Formula; Space group; Method; Remark; Result; experimental value
EuIrGaSn; Amm2, orthorhombic; r2SCAN; -; "max. atomic moment 6.77 μ_B; spontaneous magnetization 0.93 T; Fermi-level spin polarization magnitude 37 %; min(E_non-FM) − EFM 9 meV per magnetic atom"; -
A15 V3Au; Pm-3n; PBE; -; "max. atomic moment 0.25 μ_B; spontaneous magnetization 0.20 T; Fermi-level spin polarization magnitude 6 %; min(E_non-FM) − EFM 3 meV per magnetic atom"; -
Ag2NiF8; P-1, triclinic; r2SCAN+U; -; "max. atomic moment 1.70 μ_B; spontaneous magnetization 0.00 T; min(E_non-FM) − EFM -4 meV per magnetic atom"; -
BaPrMn2O5; P4/mmm; r2SCAN; 4f moments left out; "max. atomic moment 3.53 μ_B; spontaneous magnetization 0.00 T; Fermi-level spin polarization magnitude 0.0 %; min(E_non-FM) − EFM -135 meV per magnetic atom"; -
CoMn2MoO6; R3; r2SCAN+U; -; "max. atomic moment 4.10 μ_B; spontaneous magnetization 0.74 T; min(E_non-FM) − EFM -28.5 meV per magnetic atom"; -
TiTaO4; C2/m, monoclinic; r2SCAN+rVV10; -; "max. atomic moment 0.64 μ_B; spontaneous magnetization 0.17 T; Fermi-level spin polarization magnitude 86 %; min(E_non-FM) − EFM 15 meV per magnetic atom"; -
Mn2CrO4 spinel; Fd-3m, cubic; r2SCAN; the magnetic order is undecided; "max. atomic moment 4.06 μ_B; spontaneous magnetization 0.30 T; Fermi-level spin polarization magnitude 100 %"; Mn2CrO4 (spinel): saturation moment per atom 0.154 μB
TaVO4; P2_1/c, monoclinic; r2SCAN+rVV10; -; "max. atomic moment 1.51 μ_B; spontaneous magnetization 0.00 T; min(E_non-FM) − EFM -5 meV per magnetic atom"; -
CsRbPd2F6; Fm-3m, cubic; r2SCAN+rVV10; -; "max. atomic moment 1.22 μ_B; spontaneous magnetization 0.00 T; min(E_non-FM) − EFM -387 meV per magnetic atom"; -
MnPtF6; Fm-3m; r2SCAN+U; -; "max. atomic moment 4.12 μ_B; spontaneous magnetization 0.00 T; min(E_non-FM) − EFM -21.1 meV per magnetic atom"; -
TiBr2Cl; P-1, triclinic; r2SCAN+rVV10; -; "max. atomic moment 0.79 μ_B; spontaneous magnetization 0.00 T; min(E_non-FM) − EFM -5 meV per magnetic atom"; -
Fe3B2; Cmmm; r2SCAN; -; "max. atomic moment 2.86 μ_B; spontaneous magnetization 1.86 T; Fermi-level spin polarization magnitude 10 %; min(E_non-FM) − EFM 28 meV per magnetic atom"; -
Sr2CoO4; P2_1/m, monoclinic; r2SCAN; -; "max. atomic moment 2.93 μ_B; spontaneous magnetization 0.00 T; min(E_non-FM) − EFM -15 meV per magnetic atom"; -
AgMnCrO4; Imma, orthorhombic; r2SCAN+U; -; "max. atomic moment 2.92 μ_B; spontaneous magnetization 0.88 T; min(E_non-FM) − EFM 18 meV per magnetic atom"; -
MnNi3CuGa; C2; r2SCAN; -; "max. atomic moment 3.56 μ_B; spontaneous magnetization 0.86 T; Fermi-level spin polarization magnitude 46 %; min(E_non-FM) − EFM 23 meV per magnetic atom"; -
Ni7Ti2O11; C2/m, monoclinic; r2SCAN+U; the magnetic order is undecided; "max. atomic moment 1.66 μ_B; spontaneous magnetization 0.12 T; min(E_non-FM) − EFM -85 meV per magnetic atom"; -
Sr4CoO5; P2_1/m, monoclinic; r2SCAN; -; "max. atomic moment 2.30 μ_B; spontaneous magnetization 0.00 T; min(E_non-FM) − EFM -77.9 meV per magnetic atom"; -
NiMnO(AsO4); C2/c, monoclinic; r2SCAN+U; -; "max. atomic moment 3.42 μ_B; spontaneous magnetization 0.25 T; min(E_non-FM) − EFM -8 meV per magnetic atom"; -
La2Co3O9; P-3m1, trigonal; r2SCAN; -; "max. atomic moment 2.12 μ_B; spontaneous magnetization 0.54 T; Fermi-level spin polarization magnitude 75 %; min(E_non-FM) − EFM 75 meV per magnetic atom"; -
Cs2AuNb2Cl5; I4/mmm, tetragonal; r2SCAN+rVV10; -; "max. atomic moment 1.13 μ_B; spontaneous magnetization 0.00 T; Fermi-level spin polarization magnitude 0.0 %; min(E_non-FM) − EFM -47 meV per magnetic atom"; -
CuSO4; C2/c, monoclinic; r2SCAN; -; "max. atomic moment 0.70 μ_B; spontaneous magnetization 0.00 T; min(E_non-FM) − EFM -2 meV per magnetic atom"; CuSO4 (Pnma): ordered moment 0.83 μB (for Cu, 4.2 K)
Co3O4; Fdd2, orthorhombic; r2SCAN+U; the magnetic order is undecided; "max. atomic moment 2.72 μ_B; spontaneous magnetization 0.00 T; min(E_non-FM) − EFM -193 meV per magnetic atom"; Co3O4 (Fd-3m): ordered moment 3.25 μB (for Co, 4.2 K, Co2+ site)
Li4Co7O14; C2/m; r2SCAN+U; -; "max. atomic moment 1.02 μ_B; spontaneous magnetization 0.00 T; min(E_non-FM) − EFM -18 meV per magnetic atom"; -
Co5O8; F-43m, cubic; PBE; -; "max. atomic moment 2.39 μ_B; spontaneous magnetization 0.45 T; Fermi-level spin polarization magnitude 99 %; min(E_non-FM) − EFM 75 meV per magnetic atom"; -
CsMnO2; Cmcm, orthorhombic; r2SCAN+rVV10; -; "max. atomic moment 3.05 μ_B; spontaneous magnetization 0.00 T; min(E_non-FM) − EFM -67 meV per magnetic atom"; -
TiH; Fm-3m; r2SCAN; -; "max. atomic moment 0.75 μ_B; spontaneous magnetization 0.00 T; Fermi-level spin polarization magnitude 0.0 %; min(E_non-FM) − EFM -1.7 meV per magnetic atom"; -
Sr2MnGe2O7; P-421m; r2SCAN; -; "max. atomic moment 3.98 μ_B; spontaneous magnetization 0.00 T; min(E_non-FM) − EFM -4 meV per magnetic atom"; ordered moment 3.99 μB (for Mn, 2.5 K, neutron powder diffraction)
NaEuAs; P-62m, hexagonal; r2SCAN; -; "max. atomic moment 6.90 μ_B; spontaneous magnetization 1.05 T; Fermi-level spin polarization magnitude 100 %; min(E_non-FM) − EFM 3 meV per magnetic atom"; -
Bi2CdFeO6; R3, rhombohedral; r2SCAN; -; "max. atomic moment 3.77 μ_B; spontaneous magnetization 0.00 T; min(E_non-FM) − EFM -6 meV per magnetic atom"; -
YFeO3; R3c, rhombohedral; r2SCAN; -; "max. atomic moment 3.76 μ_B; spontaneous magnetization 0.00 T; min(E_non-FM) − EFM -279 meV per magnetic atom"; YFeO3 (orthorhombic perovskite, Pnma): saturation magnetisation 0.0106 T (293 K, canted magnetic structure)
TiV2Ge3Sb3; P4/nmm, tetragonal; r2SCAN; -; "max. atomic moment 0.35 μ_B; spontaneous magnetization 0.02 T; Fermi-level spin polarization magnitude 11 %; min(E_non-FM) − EFM -3 meV per magnetic atom"; -
K2CoMnS4; F222, orthorhombic; r2SCAN; -; "max. atomic moment 3.15 μ_B; spontaneous magnetization 0.00 T"; -